{"compound": "Ga3N2Sb", "space_group": "P3m1", "method": "PBEsol", "DOS near E_F (about ±0.4 eV) [states/eV per atom]": 0.185}
{"compound": "In2HfTaSi2", "space_group": "No. 164", "system": "with the lattice vectors of In2HfZrSi2", "method": "PBE", "calculated energy band gap [eV]": 0.0}
{"compound": "TaWTe4", "system": "sheet", "method": "RPBE", "remark": "doubtful: it includes the strain energy of another functional's geometry", "formation enthalpy [eV/atom]": -0.2}
{"compound": "Ag2Pb3", "space_group": "No. 164", "method": "PET-OMat-S (machine-learned potential)", "remark": "without LO-TO splitting", "top zone-centre optical mode [cm⁻¹]": 89}
{"compound": "CaPbNb2O6", "space_group": "No. 99", "method": "SevenNet-l3i5 (machine-learned potential)", "volume per atom [Å3/atom]": 14}
{"compound": "Y2Sc2GaN5", "space_group": "No. 160", "method": "LDA", "effective mass of electrons [m_0]": 0.28}
{"compound": "CdMnTe2", "space_group": "No. 8", "system": "shear strain of +2.25% between the [100] and [010] directions", "method": "rSCAN", "calculated energy band gap [eV]": 1.6, "observed": "unstrained CdMnTe2 (alloy, F-43m): band gap 2.1 eV (293 K, optical absorption edge)"}
{"compound": "lead monoselenide (PbSe)", "system": "isolated sheet, under an in-plane biaxial strain of +4.8%", "method": "PBEsol", "average nearest-neighbor distance [angstrom]": 2.753, "thickness between the outermost atoms [angstrom]": 2.827, "min. Pb–1NN distance [angstrom]": 2.753, "largest Pb–ligand distance in the first coordination shell [angstrom]": 3.208}
{"compound": "CsAg3Co4F12", "space_group": "Amm2", "method": "PBE+U", "max. atomic spin moment m_s [μ_B]": 2.770}
{"compound": "In8Te3Se3S2", "space_group": "P3m1", "system": "+2.4% uniaxial strain along [1-100]", "method": "PET-OMat-S+D3(BJ) (machine-learned potential)", "strain energy per atom [meV/atom]": 2.589, "applied uniaxial stress (σ > 0 for tension) [GPa]": 1.123}
{"compound": "iron monoselenide (FeSe)", "system": "isolated sheet, under an in-plane biaxial strain of +1%", "method": "PBEsol", "remark": "doubtful", "calculated energy band gap [eV]": 0.0}
{"compound": "TaW2Mo2C5", "space_group": "P3m1", "system": "at 4.5 GPa", "method": "PBE", "volume per atom [Å3/atom]": 11}
{"compound": "rock-salt barium monosulfide", "space_group": "No. 225", "system": "(001) biaxial strain, ε = +0.5%", "method": "r2SCAN", "directional harmonic mean hole mass ⟨1/m_h*⟩⁻¹ [m_0]": 0.604}
{"compound": "titanium disulphide (TiS2)", "system": "isolated sheet", "method": "r2SCAN", "calculated smallest valence-to-conduction band gap at the same k-point [eV]": 0.653}
{"compound": "YHf2Zr", "space_group": "No. 187", "method": "PBE", "DOS near E_F (about ±0.2 eV) [states/eV per atom]": 0.908, "average v_F [10⁵ m/s]": 2.692}
{"compound": "TiPtSe4", "space_group": "No. 10", "method": "PBE", "remark": "doubtful", "DOS near E_F (about ±0.2 eV) [states/eV per atom]": 0.253}
{"compound": "ordered Hf0.75Zr0.25O2", "space_group": "No. 38", "method": "PBE", "lattice parameter a [angstrom]": 3.609, "length of lattice vector b [angstrom]": 7.216, "cell parameter along the c axis [angstrom]": 10.54, "density [g/cm3]": 9.133, "average nearest-neighbor distance [angstrom]": 2.071}
{"compound": "CdZn2S2Te", "space_group": "No. 156", "system": "(11-20) biaxial strain, ε_∥ = +1%, ε_⊥ = 0", "method": "PBEsol", "strain energy per atom [meV/atom]": 1.603, "mean biaxial stress (tension positive) [GPa]": 1.311}
{"compound": "HfCo6Ge4Si2", "space_group": "No. 187", "system": "(11-20) biaxial strain, ε = +1%", "method": "r2SCAN", "lattice parameter a [angstrom]": 4.990, "cell parameter along the c axis [angstrom]": 7.658, "density [g/cm3]": 8.910, "average nearest-neighbor distance [angstrom]": 2.408, "min. Si–1NN distance [angstrom]": 2.373, "largest Si–ligand distance in the first coordination shell [angstrom]": 2.396}
{"compound": "ordered AlP0.5As0.5", "space_group": "No. 160", "system": "at 2 GPa", "method": "HSE06@PBE", "calculated energy band gap [eV]": 2.1}
{"compound": "alpha-aluminium trifluoride", "method": "SevenNet-l3i5 (machine-learned potential)", "volume per atom [Å3/atom]": 12, "observed": "volume 10.90 Å³/atom (diffraction)"}
{"compound": "Li2BiNbO6", "space_group": "No. 146", "system": "[0001] axis strained uniaxially by +0.5%", "method": "PBEsol", "effective mass of electrons [m_0]": 0.74}
{"compound": "elemental silicon-XII", "system": "+1% strain along the [0001] axis, no transverse cell relaxation", "method": "PET-OMAD-S (machine-learned potential)", "strain energy per atom [meV/atom]": 0.928, "applied uniaxial stress (σ > 0 for tension) [GPa]": 1.585}
{"compound": "gamma-trisilicon tetranitride", "system": "(001) biaxial strain, ε = +0.5%", "method": "PET-OMat-S (machine-learned potential)", "strain energy per atom [meV/atom]": 0.750, "mean biaxial stress (tension positive) [GPa]": 2.819}
{"compound": "SnSSe", "space_group": "No. 5", "method": "TPSS", "calculated energy band gap [eV]": 0.7, "observed": "SnSSe (alloy, P-3m1): band gap 1.59 eV (nanostructure, diffuse reflectance)"}
{"compound": "CuNiAl", "space_group": "No. 47", "method": "PET-OMat-S (machine-learned potential)", "formation enthalpy [eV/atom]": -0.2}
{"compound": "ordered Ge0.625Si0.375", "space_group": "No. 8", "system": "(001) biaxial strain, ε = +1%", "method": "GLLB-SC", "calculated energy band gap [eV]": 0.4}
{"compound": "HfTa3O8", "space_group": "No. 123", "method": "PBEsol", "remark": "doubtful: it includes the strain energy of another functional's geometry", "formation enthalpy [eV/atom]": -2.7}
{"compound": "CuZnO2", "space_group": "No. 156", "method": "PBEsol", "formation enthalpy [eV/atom]": -0.9}
{"compound": "CaCd2P2", "space_group": "No. 164", "system": "+1.6% strain along the [11-20] axis, no transverse cell relaxation", "method": "PBE", "calculated smallest valence-to-conduction band gap at the same k-point [eV]": 0.863, "observed": "unstrained CaCd2P2 (P-3m1): band gap 1.58 eV (powder, photoluminescence)"}
{"compound": "TaWCo6", "space_group": "No. 187", "system": "(0001) biaxial strain, ε = +1.5%", "method": "EAM (force field)", "strain energy per atom [meV/atom]": 6.442, "mean biaxial stress (tension positive) [GPa]": 5.442}
{"compound": "TaWMoP3", "space_group": "No. 8", "system": "(100) biaxial strain, ε = -2%", "method": "PET-MAD-S 1.6 (machine-learned potential)", "strain energy per atom [meV/atom]": 13.52, "mean biaxial stress (tension positive) [GPa]": -7.615}